With TM, we obtain for GaAlZn2Ag2Te6 (P1) a calculated VBM–CBM gap of 0.50 eV.
Calculations on Rh5Cr (P-62m) with r²SCAN+rVV10 yield a calculated VBM–CBM gap of 0.00 eV.
With GW (G0W0 from r²SCAN), we obtain for ZrSeS (Imma) a calculated VBM–CBM gap of 0.84 eV. In experiments on ZrSeS (alloy, P-3m1), the band gap is 1.32 eV (optical absorption).
Calculations on Cd2Cs2SPo2(010) (C2/m) (7.1 Å slab) with BLYP yield a calculated VBM–CBM gap of 1.44 eV.
Calculations on a (101) slab of WTi2Si2 (thickness: approx. 11 Å, indexing: ordered cell, substitution: Nb for outermost Ti) with GGA-PBEsol yield a calculated VBM–CBM gap of 0.00 eV.
Calculations on Pb2STe(11-20) (R3m) (6.4 Å slab) with HISS yield a calculated VBM–CBM gap of 1.86 eV.
With GGA-PBEsol, we obtain for Y3PTe2 (P-3m1) a calculated VBM–CBM gap of 0.00 eV.
With vdW-DF, we obtain for Ni2ScP2 (I4/mmm) a calculated VBM–CBM gap of 0.00 eV.
With GGA-PBEsol, we obtain for CSi7 (C2/m) a calculated VBM–CBM gap of 0.00 eV.
With HSE12s, we obtain for RuV2(11-20) (P-3m1) (10.3 Å slab) a calculated VBM–CBM gap of 0.00 eV.
With HISS, we obtain for a free-standing 2D crystal of NpO2F2 (R-3m) (number of layers: 3) a calculated VBM–CBM gap of 5.40 eV.
Calculations on Ga3CuFe2 (P4/mmm) with GGA-PBEsol yield a calculated VBM–CBM gap of 0.00 eV.
With DFT-LDA, we obtain for the (11-20) surface of YSeF (P63/mmc) (9.9 Å film) a calculated VBM–CBM gap of 2.13 eV.
With HSE12s, we obtain for the (11-20) surface of Na2Li2SrP2 (R-3m) (11.1 Å film) a calculated VBM–CBM gap of 1.49 eV.
With N12-SX, we obtain for a (110) slab of CuAuLa2 (with a thickness of about 8 Å, orientation given in the ordered crystal's own axes) a calculated VBM–CBM gap of 0.00 eV.
With GGA-PBEsol, we obtain for the (11-20) surface of Ti2CoAl (R3m) (4.3 Å film) a calculated VBM–CBM gap of 0.00 eV.
With HSE, we obtain for Nb3Ti4(101) (I4/mmm) (9.7 Å slab) a calculated VBM–CBM gap of 0.00 eV.
Calculations on the (11-20) surface of CsPrS2 (R-3m) (8.4 Å film) with PBEsol+SOC yield a calculated VBM–CBM gap of 0.00 eV.
Calculations on Co2ZrHf3 (Pmc2_1) with HISS yield a calculated VBM–CBM gap of 0.00 eV.
With HSE, we obtain for Ni8N(111) (Fm-3m) (12.3 Å slab) a calculated VBM–CBM gap of 0.00 eV.
With GGA-PBEsol, we obtain for a (110) slab of Pd2Pt4Nb (with a thickness of about 11 Å, orientation given in the ordered crystal's own axes) a calculated VBM–CBM gap of 0.00 eV.
Calculations on Cs2TeCl4I2(101) (I4/mmm) (12.5 Å slab) with HISS+SOC yield a calculated VBM–CBM gap of 2.77 eV.
Calculations on FeMn2(100) (C2/m) (17.3 Å slab) with HSE yield a calculated VBM–CBM gap of 0.00 eV.
With HSE, we obtain for MoPt2-type Pt2W(010) (5.9 Å slab) a calculated VBM–CBM gap of 0.00 eV.